optB88-vdW gives 1T-TiTe2 [P-3m1, trigonal] a V/N of 27.7 Å³/atom. Experimentally, TiTe2 (P-3m1) has a volume of 26.76 Å³/atom (diffraction). PBEsol+D3(BJ) predicts that Si2SeS3 [C2] has a V/N of 21.2 Å³/atom. DFT (PBEsol) predicts that KBrF2 [P63/mmc, hexagonal] has a V/N of 23.9 Å³/atom. r2SCAN meta-GGA gives InAl3N3As [R3m, rhombohedral] a V/N of 14.3 Å³/atom. HSE06 hybrid DFT gives CuAuSn [I4mm, tetragonal] a V/N of 18.1 Å³/atom. HISS gives AgCd2GaO4 [Pmn21] a V/N of 14.8 Å³/atom. DFT-LDA gives Mg4PtCu [I422, tetragonal] a V/N of 17.2 Å³/atom. r2SCAN meta-GGA predicts that Zn4SSe2Te [I-42m] has a V/N of 23.2 Å³/atom. PET-MAD-S 1.6 (machine-learned potential) gives cristobalite-type BAsO4 ((110) in-plane biaxial strain of +1.2%) a V/N of 11.7 Å³/atom. Experimentally, unstrained BAsO4 (I-4) has a volume of 11.26 Å³/atom (diffraction). HSE06 hybrid DFT predicts that KNaTa2O6 [Fm-3m, cubic] ((001) in-plane biaxial strain of -4.5%) has a V/N of 11.6 Å³/atom. DFT-LDA gives ZrC [P6/mmm, hexagonal] a V/N of 13.1 Å³/atom. Measurements on ZrC (Fm-3m) find a volume of 12.98 Å³/atom (298 K, diffraction). HISS predicts that SnZn3Se3Te [P3m1, trigonal] has a V/N of 26.9 Å³/atom. rigid-ion Morse (force field) predicts that BaSr2CoSi2O8 [P-3m1, trigonal] has a V/N of 13.6 Å³/atom. r2SCAN meta-GGA gives Ba2GaSbO6 [Fm-3m, cubic] a V/N of 13.1 Å³/atom. SevenNet-0+D3(BJ) (machine-learned potential) gives SrZn2Cl2F4 [Cm] a V/N of 17.2 Å³/atom. PET-OMAD-S (machine-learned potential) predicts that Ca5Ag [P4/mmm, tetragonal] has a V/N of 34.9 Å³/atom. HSE06 hybrid DFT predicts that InGaAl2P2Sb2 [P2, monoclinic] ((001) in-plane biaxial strain of -1.2%) has a V/N of 25.5 Å³/atom. r2SCAN meta-GGA gives ZrTi2AgN [P4/mmm] a V/N of 15.4 Å³/atom. DFT (PBEsol) predicts that Ir5Au [P4/mmm, tetragonal] has a V/N of 14.5 Å³/atom. BEEF-vdW gives SrInGa [P3m1] a V/N of 30.5 Å³/atom. DFT-LDA predicts that AgHS [Aem2] (-0.75% biaxial strain in the (100) plane) (remark: doubtful: it relaxed to a cell whose proportions differ from the given one's by over 8%) has a V/N of 16.7 Å³/atom. HSE06 hybrid DFT gives NiAl4 [R-3m, rhombohedral] a V/N of 14.7 Å³/atom. B1WC predicts that LiVTe2 [P63/mmc, hexagonal] has a V/N of 20.6 Å³/atom. r2SCAN0 gives K4Na2AsSb [P-6m2, hexagonal] a V/N of 34.7 Å³/atom.